Computed values

With PBE+D3(BJ), we obtain for α-PbO (space group P4/nmm) a cell volume per atom of 20.2 A^3/atom. Experiment gives PbO (P4/nmm) a volume of 19.63 Å³/atom (78 K, diffraction).
With DFT (PBE), we obtain for HfTi6N7 (space group C2/m) (-1.6% uniaxial strain along [001]) a cell volume per atom of 9.9 A^3/atom.
Calculations on cubic Ni4TiGeO8 (space group F-43m) (under biaxial strain of +2.25% in the (111) plane) with PET-OMat-S (machine-learned potential) yield a cell volume per atom of 10.7 A^3/atom.
With DFT (PBE), we obtain for tetragonal HfFe2InSb (space group I4mm) a cell volume per atom of 19.0 A^3/atom.
Calculations on ideal β-cristobalite germanium oxide (space group Fd-3m) with MACE-MPA-0+D3(BJ) (machine-learned potential) yield a cell volume per atom of 21.2 A^3/atom. When GeO2 (P42/mnm) is measured, the volume is 9.26 Å³/atom (diffraction).
Calculations on hexagonal Ti4CdAlC2 (space group P-6m2) with PET-OMAD-S (machine-learned potential) yield a cell volume per atom of 14.1 A^3/atom.
With DFT (PBE), we obtain for rhombohedral HgSnCO (space group R3m) a cell volume per atom of 17.2 A^3/atom.
With GFN1-xTB (tight binding), we obtain for orthorhombic ordered NiGe0.25Si0.75 (space group Amm2) (under biaxial strain of +0.75% in the (001) plane) a cell volume per atom of 13.5 A^3/atom.